Computed values

formula, space group, system, method, result, measured
LaAl2Ge2, #164, -, DFT (PBEsol), "near-Fermi-level density of states (DOS, window half-width ≈ 0.2 eV) 0.376 states/eV per atom", -
Cu2In, Cmcm, at 4 GPa, DFT (r2SCAN), "near-Fermi-level density of states (DOS, window half-width ≈ 0.2 eV) 0.264 states/eV per atom", -
NbMoSi2, #156, -, mBEEF, "near-Fermi-level density of states (DOS, window half-width ≈ 0.2 eV) 0.473 states/eV per atom", -
rutile IrO2, -, -, DFT (r2SCAN), "near-Fermi-level density of states (DOS, window half-width ≈ 0.2 eV) 0.472 states/eV per atom; Drude plasma energy ħω_p averaged over directions 3.909 eV; ωp (basal plane) 4.233 eV; Drude ħω_p (c-axis component) 3.161 eV; bulk resistivity × MFP, directional mean 12.02 10⁻¹⁶ Ω m²; ab-plane ρ × λ 10.68 10⁻¹⁶ Ω m²", -
Zn3CdO4, #47, -, DFT (PBEsol), "near-Fermi-level density of states (DOS, window half-width ≈ 0.2 eV) 0.044 states/eV per atom; G_Hill 60.09 GPa; E_Hill 161.6 GPa; isotropic Poisson ratio (VRH) 0.344; longitudinal sound speed in the polycrystalline material 5.878 km/s; S-wave velocity of the polycrystalline material 2.864 km/s", -
CrB-type YGe, -, "+2.4% shear, axes [010] and [100]", MS0, "near-Fermi-level density of states (DOS, window half-width ≈ 0.2 eV) 0.470 states/eV per atom; mean Fermi velocity ⟨vF⟩ 4.879 10⁵ m/s; energy relative to the unstrained structure 2.082 meV per atom; tangential stress 1.248 GPa", -
tetragonal Fe2B, #140, 8 GPa, DFT (LDA), "near-Fermi-level density of states (DOS, window half-width ≈ 0.2 eV) 0.744 states/eV per atom; spin polarisation near the Fermi level -23.94 %; largest on-site spin moment 1.977 μ_B", "Fe2B (tetragonal CuAl2-type, I4/mcm) at ambient pressure: ordered moment = 1.9 μB (for Fe)"
IrRhCdPb, #216, using the IrRhCdGa cell parameters, OFR2, "near-Fermi-level density of states (DOS, window half-width ≈ 0.2 eV) 0.568 states/eV per atom; mean Fermi velocity ⟨vF⟩ 4.272 10⁵ m/s", -